First-principles data

Compound	Space group	Case	Theory	Remark	Result	experiment
Nb₁₁Ta	Cmmm	at 3 GPa	HSE	-	density of electronic states g(E) within roughly 0.4 eV on either side of the Fermi level 1.171 states/eV per atom	-
arsenic trisulfide	Pnma	on the lattice of Sb2S3	rev-vdW-DF2	-	direction-averaged hole mass m_h (harmonic mean) 2.264 m₀	-
ordered NaIn₀.₅Ga₀.₅Se₂	Amm2	-	r²SCAN	-	atomic volume 28 Å^3/atom	-
Rb2NaFeBr6	Immm	spins up-up-down	r²SCAN	-	largest single-site spin moment (m_max) 3.924 Bohr magnetons; energy referenced to the calculation started from parallel spins -12.68 meV per Fe atom	-
ordered Ga₀.₆₂₅Al₀.₃₇₅Se₀.₆₂₅S₀.₃₇₅	P3m1	+0.75% uniaxial strain along [1-100]	HSE06+D3	-	atomic volume 24 Å^3/atom	-
BaNi2Ga5	Immm	-	PBEsol+DMFT	-	maximum long-time d-shell magnetic moment in the paramagnetic phase 0.019 Bohr magnetons; instantaneous d-shell moment (maximum over sites) 0.971 Bohr magnetons; mass enhancement factor 1.084	-
CaLu₂ZrO₆	R3	-	HSE06+BSE	doubtful	lowest direct exciton binding energy 0.760 eV; energy of the lowest optically active exciton 5.532 eV; refractive index at λ = 589 nm from the Bethe–Salpeter equation 2.063	-
Ta₃Ni	Pm-3n	-	MACE-MPA-0 (machine-learned potential)	-	wavenumber of the lowest-lying optical phonon at the Brillouin zone centre (negative if imaginary) 74.51 1/cm	-
Bi₅SiS₄	I4/m	-	rMS-RPBEl	doubtful: it includes the strain energy of another functional's geometry	formation energy from the elements 0.1 eV/atom	-
Cu2ZnGeTe4	I-4	+1.5% uniaxial strain along [001], other dimensions held	HSE12	-	theoretical minimum direct band gap 0.949 eV	-
IrCoNi₂Al₄	I4mm	-	r²SCAN-L	-	formation energy from the elements -0.7 eV/atom	-
BrI	F-43m	-	DFT-LDA	doubtful: it includes the strain energy of another functional's geometry	energy relative to the Cmcm phase 651.7 meV atom⁻¹	-
GaBr₂I	C2/m	-	HSE06+D3	-	average distance from the Ga site to its 6 nearest neighbors 2.616 Å	-
WMoRuCu	Pmm2	-	WC	doubtful: it includes the strain energy of another functional's geometry	formation energy from the elements 0.1 eV/atom	-
C₇H₃ClN₂O₂	P-1	-	rVV10	-	atomic volume 12 Å^3/atom	volume = 12.91 Å³/atom (294 K, diffraction)
InAl2GaN3As	Pm	-	HSE	doubtful: it includes the strain energy of another functional's geometry	formation energy from the elements -0.6 eV/atom	-
Ba₃SnO₅	P-43m	-	OFR2	doubtful	direction-averaged hole mass m_h (harmonic mean) 1.102 m₀	-
Zn₆STe₅	P3m1	-	HSE	-	theoretical band gap 1.5 eV	-
FePdN2	I-42d	-	GGA-PBEsol	-	density of electronic states g(E) within roughly 0.2 eV on either side of the Fermi level 0.727 states/eV per atom	-
CrAl12	Im-3	-	PBEsol+DMFT	-	maximum long-time d-shell magnetic moment in the paramagnetic phase 0.334 Bohr magnetons; instantaneous d-shell moment (maximum over sites) 1.983 Bohr magnetons; mass enhancement factor 1.087	-
HfIr	P4/mmm	-	GAM	-	C13 181.0 GPa; C33 270.9 GPa; C44 104.8 GPa; Poisson's ratio (Voigt–Reuss–Hill average) 0.331; aggregate compressional wave velocity V_P 4.097 km s⁻¹; transverse sound velocity v_t of the polycrystalline aggregate 2.059 km s⁻¹	-
ordered VSe₁.₇₅S₀.₂₅	P3m1	spins alternating (0001) planes	HSE06+D3(BJ)	doubtful: the run may have ended in a false, metastable or unconverged electronic or spin state	magnetic moment per atom 0.0 μB/atom	-
beta-tungsten	-	-1.5% uniaxial strain along [110], other dimensions held	MS1	-	strain energy per atom 6.231 meV atom⁻¹; stress along the uniaxial loading direction (positive for tension) -8.126 GPa	-
Ti₅Co₄Pt	P4/mmm	-	r²SCAN+rVV10	-	atomic volume 14 Å^3/atom	-